DFT results

With DFT (PBEsol), we obtain for Fe1 Ga1 Mn14 [Amm2, orthorhombic] (remark: doubtful) a formation energy of -0.01 eV per atom.
Calculations on Cd2 O8 Ta3 [C2/m, monoclinic] with r2SCAN meta-GGA yield a formation energy of -2.32 eV per atom.
Calculations on Cl1 H1 Na2 [P4/mmm, tetragonal] with HSE06 hybrid DFT yield a formation energy of -1.00 eV per atom.
With vdW-DF2, we obtain for Al1 Na1 O4 Si1 [I-4, tetragonal] a formation energy of -3.06 eV per atom. When Al1 Na1 O4 Si1 (nepheline, P63) is measured, the formation enthalpy is -2105.4 kJ/mol (298 K).
With HSE06 hybrid DFT, we obtain for Ba1 Ca2 F1 O4 Sc1 [I4/mcm, tetragonal] a formation energy of -3.26 eV per atom.
With TM, we obtain for Ag1 Te2 Tl1 [I-42d, tetragonal] a formation energy of 0.01 eV per atom. As measured, Ag1 Te2 Tl1 (I-4m2) has a formation enthalpy of -71.51 kJ/mol (298 K, EMF).
Calculations on Cd4Be3S6Se [R3m] with r2SCAN meta-GGA yield a formation energy of -0.80 eV per atom.
With r2SCAN+rVV10, we obtain for Au8Li [I4/mmm] a formation energy of -0.15 eV per atom.